Within DFT-r2SCAN, Y2RuCo3 [R-3m] is found to have a density of states within about 0.2 eV of the Fermi energy of 0.614 states/eV per atom, a spin polarization ratio near the Fermi energy of -38.14 % and a maximum spin magnetic moment on a single atom of 1.660 μ_B.
Within B3LYP, Zn₂FeH₆ [Fm3̄m] is found to have a calculated bandgap energy of 4.37 eV.
Within rMS-RPBEl, Cd2InN [P63/mmc] is found to have a volume of 19.5 Å³ per atom.
Mg₃TiIr₄ [P4/mmm] was studied in DFT-HSE06, where its density of states within about 0.2 eV of the Fermi energy equals 0.282 states/eV per atom.
TaIr₂Ga [P4/mmm] was studied in DFT-PBEsol, where its density of states within about 0.2 eV of the Fermi energy equals 0.389 states/eV per atom, its average vF equals 7.545 10⁵ m/s, its G_VRH equals 124.5 GPa, its Young's modulus E in the Hill approximation equals 324.3 GPa, its elastic constant C11 equals 466.5 GPa and its elastic constant C12 equals 154.8 GPa.
RbSnInBr₄Cl₂ [C2] ((001)-plane biaxial strain: -1.6%) was studied in DFT-r2SCAN, where its calculated lowest direct band-gap energy E_dir equals 2.735 eV.
ordered Ti₀.₅Hf₀.₅B [Amm2] was studied in DFT-HSE06, where its compression modulus equals 213 GPa.
tungsten(V) oxytribromide [C2/m] (under uniaxial strain of -1% in the [100] direction) was studied in DFT-HSE06, where its density of states within about 0.2 eV of the Fermi energy equals 0.446 states/eV per atom.
In the lab, unstrained CuGaSe2 (chalcopyrite, I-42d) shows a band gap of 1.68 eV. chalcopyrite copper gallium selenide ((100)-plane biaxial strain: -0.5%) was studied in HISS, where its calculated bandgap energy equals 1.98 eV.
In the lab, FePt3 (Pm-3m) shows a volume of 14.42 Å³/atom (diffraction). L12 FePt₃ was studied in DFT-HSE06 (remark: not the ground state), where its volume equals 14.7 Å³ per atom.
Ag₄Zn₂Al [Cmmm] was studied in DFT-PBEsol, where its calculated bandgap energy equals 0.00 eV.
Ti₃Pt₃Ge₂C [I4̄m2] was studied in DFT-PBEsol (remark: doubtful), where its effective mass of electrons equals 0.41 mₑ.